{"compound": "In2CrMnO6", "space_group": "P1", "system": "P substituting for O (site 4 of 6), 1 in 18", "method": "r2SCAN", "a-axis length [Å]": 5.224, "length of lattice vector b [Å]": 5.362, "c-axis lattice parameter [Å]": 5.406, "average nearest-neighbor distance at the 4-coordinate dopant site [Å]": 2.390, "relative change in mean atomic volume [%]": 3.369}
{"compound": "NaLaTl2I6", "space_group": "R3", "system": "In substituting for Tl (site 1 of 2), 7.14% In", "method": "HSE06", "a-axis length [Å]": 8.573, "c-axis lattice parameter [Å]": 22.00, "average nearest-neighbor distance at the 6-coordinate dopant site [Å]": 3.522, "relative change in mean atomic volume [%]": -0.071}
{"compound": "CaPdNiP2", "system": "(100) film, about 8 Å thick", "method": "PBEsol", "a-axis length [Å]": 3.994, "length of lattice vector b [Å]": 9.469, "average nearest-neighbor distance [Å]": 2.385, "z_max − z_min of the atomic positions [Å]": 6.157}
{"compound": "Zr3AlCN", "space_group": "#164", "method": "r2SCAN", "a-axis length [Å]": 3.292, "c-axis lattice parameter [Å]": 19.76}
{"compound": "beta-LiPb", "lab value": "a = 3.529 Å (β, CsCl type, high-temperature form)", "method": "PBEsol", "a-axis length [Å]": 3.513}
{"compound": "SrIr2P2", "space_group": "#145", "system": "Pt_{Ir} (site 2 of 2), 1-in-18 replacement", "method": "r2SCAN", "a-axis length [Å]": 6.756, "c-axis lattice parameter [Å]": 7.111, "average nearest-neighbor distance at the 4-coordinate dopant site [Å]": 2.352, "relative change in mean atomic volume [%]": 0.540}
{"compound": "Sb3Te2Se2", "space_group": "#12", "system": "S_{Te}, 8.33% S doping", "method": "r2SCAN", "remark": "doubtful: the cells may differ in a second way, such as a distortion that only some of them made, so their differences needn't come from the stated change", "a-axis length [Å]": 14.46, "length of lattice vector b [Å]": 4.142, "c-axis lattice parameter [Å]": 7.458, "average nearest-neighbor distance at the 4-coordinate dopant site [Å]": 2.922, "relative change in mean atomic volume [%]": 0.634}
{"compound": "NiBiO4", "space_group": "#109", "method": "r2SCAN", "a-axis length [Å]": 6.732, "c-axis lattice parameter [Å]": 6.156, "mass per unit volume [g/cm3]": 7.895, "average nearest-neighbor distance [Å]": 1.929, "mean separation ⟨d⟩ between bismuth and its 6 closest neighbors [Å]": 2.102}
{"compound": "Ba5In4S7Te4", "space_group": "Imm2", "lab value": "a = 4.376, b = 39.11, c = 7.345 Å (293 K, diffraction, on the paper's own axes)", "method": "HSE06", "a-axis length [Å]": 4.397, "length of lattice vector b [Å]": 39.48, "c-axis lattice parameter [Å]": 7.428}
{"compound": "Hg3Zn4Te7", "space_group": "Cm", "system": "Al substituting for Zn (site 1 of 4), 1 in 12", "method": "r2SCAN", "a-axis length [Å]": 7.711, "length of lattice vector b [Å]": 4.495, "c-axis lattice parameter [Å]": 25.75, "average nearest-neighbor distance at the 4-coordinate dopant site [Å]": 2.685, "relative change in mean atomic volume [%]": 1.026}
{"compound": "WO3", "space_group": "#113", "system": "Pd_{W}, 1-in-8 replacement", "method": "r2SCAN", "a-axis length [Å]": 7.532, "c-axis lattice parameter [Å]": 3.928, "average nearest-neighbor distance at the 6-coordinate dopant site [Å]": 1.928, "relative change in mean atomic volume [%]": -0.118}
{"compound": "rhombohedral Bi", "space_group": "R-3m", "system": "Y substituting for Bi, 1 in 32", "method": "r2SCAN", "a-axis length [Å]": 4.537, "c-axis lattice parameter [Å]": 12.09, "average nearest-neighbor distance at the 6-coordinate dopant site [Å]": 3.275, "relative change in mean atomic volume [%]": -2.363}
{"compound": "CoPt", "system": "(001) thin film, with a thickness of about 7 Å", "method": "PBEsol", "a-axis length [Å]": 2.673, "average nearest-neighbor distance [Å]": 2.518, "z_max − z_min of the atomic positions [Å]": 5.077}
{"compound": "TiTaMo2", "space_group": "P4/mmm", "system": "Nb substituting for Ta, 1 in 8", "method": "r2SCAN", "a-axis length [Å]": 4.512, "c-axis lattice parameter [Å]": 3.181, "average nearest-neighbor distance at the 8-coordinate dopant site [Å]": 2.751, "relative change in mean atomic volume [%]": -0.016}
{"compound": "IrNi3Si2", "space_group": "#26", "system": "Fe_{Ni} (next to 8 Ni and 5 Si), 1-in-12 replacement", "method": "r2SCAN", "a-axis length [Å]": 3.648, "length of lattice vector b [Å]": 6.912, "c-axis lattice parameter [Å]": 5.532, "average nearest-neighbor distance at the 13-coordinate dopant site [Å]": 2.647, "relative change in mean atomic volume [%]": 0.581}
{"compound": "GeS2", "space_group": "#43", "system": "W_{Ge} (site 2 of 2), 1-in-12 replacement", "method": "r2SCAN", "a-axis length [Å]": 12.01, "length of lattice vector b [Å]": 22.79, "c-axis lattice parameter [Å]": 7.101, "average nearest-neighbor distance at the 4-coordinate dopant site [Å]": 2.285, "relative change in mean atomic volume [%]": -3.554}
{"compound": "Ti2NbSi6", "space_group": "C222", "method": "r2SCAN", "a-axis length [Å]": 4.746, "length of lattice vector b [Å]": 8.194, "c-axis lattice parameter [Å]": 6.564}
{"compound": "Mg3ZnAl", "space_group": "#12", "method": "r2SCAN", "a-axis length [Å]": 10.43, "length of lattice vector b [Å]": 4.534, "c-axis lattice parameter [Å]": 8.442, "mass per unit volume [g/cm3]": 2.757, "average nearest-neighbor distance [Å]": 2.743, "β (conventional cell) [degrees]": 93.84}
{"compound": "UOS", "space_group": "#129", "lab value": "a = 3.843, c = 6.694 Å (PbFCl type)", "method": "PBEsol", "a-axis length [Å]": 3.740, "c-axis lattice parameter [Å]": 6.620}
{"compound": "LaCu2Sb2Se2O4", "space_group": "#139", "system": "Au_{Cu}, 1-in-8 replacement", "method": "r2SCAN+rVV10", "a-axis length [Å]": 3.853, "c-axis lattice parameter [Å]": 24.82, "average nearest-neighbor distance at the 8-coordinate dopant site [Å]": 2.672, "relative change in mean atomic volume [%]": 0.875}
{"compound": "CaCuO2", "space_group": "#63", "method": "r2SCAN", "a-axis length [Å]": 3.310, "length of lattice vector b [Å]": 15.69, "c-axis lattice parameter [Å]": 3.839}
{"compound": "Y6RuIn2", "space_group": "#157", "method": "r2SCAN", "a-axis length [Å]": 8.556, "c-axis lattice parameter [Å]": 3.954}
{"compound": "Na3POS3", "space_group": "#36", "system": "N_{O}, 1-in-4 replacement", "method": "HSE06", "a-axis length [Å]": 9.552, "length of lattice vector b [Å]": 11.62, "c-axis lattice parameter [Å]": 5.991, "mean shortest interatomic distance from the doping site [Å]": 1.599, "relative change in mean atomic volume [%]": 0.952}
{"compound": "Pd9CuSn2", "space_group": "#123", "system": "In_{Pd} (site 1 of 4), 1-in-18 replacement", "method": "r2SCAN", "a-axis length [Å]": 4.021, "c-axis lattice parameter [Å]": 11.57, "average nearest-neighbor distance at the 12-coordinate dopant site [Å]": 2.767, "relative change in mean atomic volume [%]": 1.137}
{"compound": "Sr3NiIrO6", "space_group": "#167", "system": "Al_{Ni}, 1-in-4 replacement", "method": "r2SCAN", "a-axis length [Å]": 9.571, "c-axis lattice parameter [Å]": 11.10, "average nearest-neighbor distance at the 6-coordinate dopant site [Å]": 1.994, "relative change in mean atomic volume [%]": -0.538}
{"compound": "rock salt MgSe", "space_group": "#225", "system": "S_{Se}, 1-in-27 replacement", "method": "r2SCAN", "a-axis length [Å]": 5.463, "average nearest-neighbor distance at the 6-coordinate dopant site [Å]": 2.670, "relative change in mean atomic volume [%]": -0.522}
{"compound": "Ag2PdSn", "space_group": "#187", "system": "Cd_{Pd}, 1-in-9 replacement", "method": "r2SCAN", "a-axis length [Å]": 3.049, "c-axis lattice parameter [Å]": 9.398, "average nearest-neighbor distance at the 12-coordinate dopant site [Å]": 2.952, "relative change in mean atomic volume [%]": 0.686}
{"compound": "tetragonal LaVO4", "system": "Ga_{V}, 1-in-6 replacement", "method": "r2SCAN", "a-axis length [Å]": 7.460, "c-axis lattice parameter [Å]": 6.601, "average nearest-neighbor distance at the 4-coordinate dopant site [Å]": 1.829, "relative change in mean atomic volume [%]": 0.700}
{"compound": "NaCu4S4", "space_group": "#164", "system": "Cl_{S} (next to 3 Cu and 1 S), 25% Cl doping", "method": "r2SCAN", "a-axis length [Å]": 3.717, "c-axis lattice parameter [Å]": 13.99, "average nearest-neighbor distance at the 4-coordinate dopant site [Å]": 2.635, "relative change in mean atomic volume [%]": 11.42}
{"compound": "LaCo2SiP", "space_group": "#107", "method": "r2SCAN", "a-axis length [Å]": 3.990, "c-axis lattice parameter [Å]": 9.918}
{"compound": "Cr3Mn3O8", "space_group": "#12", "system": "W_{Cr} (site 1 of 2), 1-in-6 replacement", "method": "r2SCAN", "remark": "not the ground state", "a-axis length [Å]": 10.33, "length of lattice vector b [Å]": 6.044, "c-axis lattice parameter [Å]": 6.072, "average nearest-neighbor distance at the 6-coordinate dopant site [Å]": 2.061, "relative change in mean atomic volume [%]": 1.450}
{"compound": "GeS2O8", "space_group": "#12", "system": "Cl_{O} (site 3 of 3), 1-in-24 replacement", "method": "r2SCAN+D3(BJ)", "a-axis length [Å]": 9.341, "length of lattice vector b [Å]": 7.233, "c-axis lattice parameter [Å]": 4.547, "mean shortest interatomic distance from the doping site [Å]": 2.147, "relative change in mean atomic volume [%]": 9.832}